Computed values

| Crystal | Space group | Theory | B0 [GPa] | experiment |
|---|---|---|---|---|
| CaTi2O4-type MgAl2O4 | - | SevenNet-0+D3(BJ) (machine-learned potential) | 208 | bulk modulus 219 GPa (powder, synchrotron X-ray diffraction in a diamond anvil cell) |
| Ti2RuSi2 | P4/mbm | PET-MAD-S 1.6 (machine-learned potential) | 155 | - |